Simulation summary

Task: estimate the DFT (PBEsol) result for intermetallic AgCu3In (P-1, no. 2).
Answer: lattice constant a 4.826 Å, lattice constant b 4.954 Å, lattice constant c 6.697 Å, density 9.466 g/cm³, mean distance to the nearest neighbour 2.553 Å and shortest distance between two atoms 2.413 Å

Task: estimate the PBEsol+DMFT result for a (110) film of Cs2CrF6 (about 13 Å thick, with H for the outermost F).
Answer: calculated band gap 0.0 eV

Q: What does DFT (PBEsol) give for the intermetallic VWSn(101) surface (I4/mmm, no. 139) (9.4 Å thick layer)?
A: The work function is 4.0 eV.

Q: What does HSE06 hybrid DFT give for Li2 Mg1 S3 Se1 Zr1 (Pm, no. 6)?
A: The hole mass (harmonic mean over directions) is 0.659 m_e.

Task: estimate the PET-OMat-S (machine-learned potential) result for Cd1 S2 Se2 Zn3 (Cm, no. 8).
Answer: bulk modulus 57 GPa

Task: estimate the r2SCAN+D3(BJ) result for Br1 Cl3 O2 Os2 (C2, no. 5).
Answer: density 6.496 g/cm³, mean distance to the nearest neighbour 2.140 Å, lattice constant a 5.188 Å, lattice constant b 11.37 Å, lattice constant c 5.191 Å and β of the conventional cell 91.06 °

Q: What does BEEF-vdW give for a (100)-oriented surface of potassium manganese chloride (KMnCl3) (P4/mbm, no. 127) (6.9 Å thick layer) (remark: not the ground state)?
A: The largest spin moment on one atom is 4.464 μB.

Task: estimate the GAM result for Hg substituting for Al in VNi2Al (Fm-3m) (1 in 8).
Answer: density of states within about 0.4 eV of the Fermi level 1.139 states/eV per atom

Task: estimate the DFT (PBEsol) result for H2 Mg2 P1 Ra2 Sb1 (Pm, no. 6).
Answer: mean electron effective mass 0.31 electron masses

Task: estimate the OFR2 result for Ni substituting for Mg in AlB2-type MgB2 (P6/mmm) (1 in 8).
Answer: density of states within about 0.4 eV of the Fermi level 0.232 states/eV per atom

Q: What does vdW-DF-cx give for a (100)-oriented slab of barium iron silicide (BaFeSi3) (slab thickness of about 8 Å, indexed in the ordered cell, Fe atoms nearest the surface replaced with Ni)?
A: The density of states within about 0.2 eV of the Fermi level is 0.612 states/eV per atom.

Q: What does PBEsol+D3 give for a (010)-oriented surface of calcium tin selenide (Ca2SnSe4) (Pbam, no. 55) (17.5 Å thick layer)?
A: The calculated band gap is 0.5 eV.

Task: estimate the DFT (PBEsol) result for the point defect V_S^0 (site 3 of 4) in thallium chromium sulfide (TlCr5S8) (C2/m, no. 12) (28-atom cell, μi = μi(pure element)) (remark: not the ground state; doubtful: it relaxed to a cell whose proportions differ from the given one's by over 8%).
Answer: formation energy 2.7 eV

Q: What does vdW-DF-C09 give for the intermetallic V4MoPt5(110) surface (P4/mmm, no. 123) (5.7 Å thick layer)?
A: The work function is 4.5 eV.

Q: What does WC give for Ag2 Ge1 S4 Sr1 (I222, no. 23)?
A: The calculated widest gap near the Fermi level is 0.454 eV and the calculated gap between filled and empty levels is 0.454 eV.
In the lab, Ag2 Ge1 S4 Sr1 (tetragonal) shows a band gap of 1.73 eV.

Q: What does r2SCAN+rVV10 give for the point defect In_Ge in copper aluminum germanide (Cu9Al2Ge) (P4/mmm, no. 123) (1 in every 4 substituted)?
A: The substitution energy is 0.1 eV.

Q: What does r2SCAN meta-GGA give for Co2Ni3Pt5Cu6 (P1)?
A: The formation energy is 0.0 eV per atom.

Task: estimate the DFT (PBEsol) result for the point defect Ni_Cu in intermetallic Mg3Y3Cu2Zn (P31m, no. 157) (1 in every 6 substituted).
Answer: density of states within about 0.4 eV of the Fermi level 0.776 states/eV per atom

Task: estimate the r2SCAN meta-GGA result for Cu substituting for Ag in Au5Ag (Cmmm) (1 in 6).
Answer: substitution energy 0.2 eV

Task: estimate the DFT (PBEsol) result for a (101) film of V2Fe3Al (about 11 Å thick ({310} on the underlying cubic axes), with Co for the outermost Fe).
Answer: work function 3.9 eV

Q: What does r2SCAN meta-GGA give for a (10-10)-oriented surface of scandium molybdenum arsenide (Sc6MoAs2) (P-62m, no. 189) (12.6 Å thick layer)?
A: The mean distance to the nearest neighbour is 2.764 Å, the distance between the film's outermost nuclei is 10.96 Å and the shortest distance between two atoms is 2.679 Å.

Q: What does vdW-DF-cx give for intermetallic Hf6CrSnPb (P-6, no. 174) (remark: doubtful: it includes the strain energy of another functional's geometry)?
A: The energy of mixing from Hf6CrSn2 and Hf6CrPb2 in the P-62m structure is -0.345 meV/atom.

Task: estimate the HSE06 hybrid DFT result for the point defect Bi_Te (site 3 of 7) in Hg1 Se1 Te7 Zn7 (Pm, no. 6) (1 in every 14 substituted) (remark: doubtful).
Answer: calculated widest gap near the Fermi level 0.829 eV, net spin moment of the cell 0.000 μB and largest spin moment on one atom 0.000 μB

Task: estimate the r2SCAN meta-GGA result for the point defect V_Ir^0 in intermetallic Sc3Ir2Sn (P4/mmm, no. 123) (24-atom cell, μi = μi(pure element)).
Answer: formation energy 2.7 eV

Q: What does r2SCAN+rVV10+SOC give for a neutral Mo vacancy (next to 1 Mo and 11 Pd) in Mo3Pd13 (Amm2) (32-atom cell, Mo-rich) (remark: doubtful: it includes the strain energy of another functional's geometry)?
A: The formation energy is 1.7 eV.

Q: What does HSE06 hybrid DFT give for SrBe2N2 (I4/mcm)?
A: The volume is 12 Å³ per atom.
In experiments on SrBe2N2 (I4/mcm), the volume is 11.93 Å³/atom (diffraction).

Task: estimate the PBEsol+SOC result for a (101)-oriented surface of cobalt thallium selenide (Co2TlSe2) (I4/mmm, no. 139) (3.6 Å thick layer).
Answer: surface energy 0.6 J/m²

Q: What does HSE06 hybrid DFT give for a (010)-oriented surface of barium bismuth oxide (Ba5Bi2O2) (C2/m, no. 12) (11.1 Å thick layer)?
A: The calculated smallest direct gap is 0.406 eV.

Q: What does HSE12 give for Sn2SiGeS4Se4 (P-1)?
A: The calculated band gap is 1.1 eV.

Q: What does DFT-LDA give for scandium chromium oxide (ScCrO4) (I4_1/amd, no. 141)?
A: The density of states within about 0.4 eV of the Fermi level is 0.417 states/eV per atom, the spin polarisation near the Fermi level is 80.87 % and the largest spin moment on one atom is 0.806 μB.

Task: estimate the DFT (PBEsol) result for cadmium mercury oxide (Cd2HgO3) (R-3m, no. 166).
Answer: volume 15 Å³ per atom

Q: What does DD-r2SCANH give for the point defect Ni_Al in beta-silver aluminate (1 in every 8 substituted)?
A: The calculated widest gap near the Fermi level is 3.422 eV, the calculated gap between filled and empty levels is 3.422 eV, the net spin moment of the cell is 3 μB and the largest spin moment on one atom is 2.174 μB.
Measurements on AgAlO2 (Pna21) find an optical gap of 2.8 eV (give or take 0.1, at an unstated temperature, by diffuse reflectance, on a powder).